| formula | space group | case | measured | functional | remark | result |
|---|---|---|---|---|---|---|
| RnF3 | #14 | on the lattice of XeF3 | - | HSE06+D3(BJ) | - | theoretical direct gap Eg,dir 4.263 eV |
| C4H21NO6 | P21/m | at 0.5 GPa | C4H21NO6 (P21/m) at ambient pressure: volume 8.33 Å³/atom (150 K, diffraction) | rVV10 | doubtful: two programs disagree under rVV10 | volume 7.5 Å³ per atom |
| PdNiK4S4 | #12 | -3.6% biaxial strain in the (001) plane, other dimensions held | - | TM | - | theoretical direct gap Eg,dir 1.213 eV |
| NiCoBa2Sb2 | #187 | - | - | rev-vdW-DF2 | - | density of electronic states g(E) within roughly 0.2 eV on either side of the Fermi level 1.097 states/eV per atom; spin polarisation in the vicinity of the Fermi level -34.43 %; maximum local spin moment 1.032 μ_B |
| AuWZr2 | #123 | - | - | DFT-PBEsol | - | density of electronic states g(E) within roughly 0.2 eV on either side of the Fermi level 0.765 states/eV per atom; mean Fermi velocity ⟨vF⟩ 4.233 10⁵ m/s; Voigt–Reuss–Hill shear modulus 49.26 GPa; Hill Young's modulus EH 134.0 GPa; elastic stiffness constant C11 239.2 GPa; elastic stiffness constant C12 134.8 GPa |
| α-PbO | - | +6.75% shear strain between [100] and [001] | - | TASK | - | electron effective mass 0.36 m_e |
| In4Sb3PS4 | #8 | - | - | DFT-PBEsol | - | volume 25.3 Å³ per atom |
| C7H11NO5 | P-1 | +1% uniaxial strain along [010] | - | DFT (r2SCAN) | doubtful | mh* (harmonic average over directions) 6.750 m_e |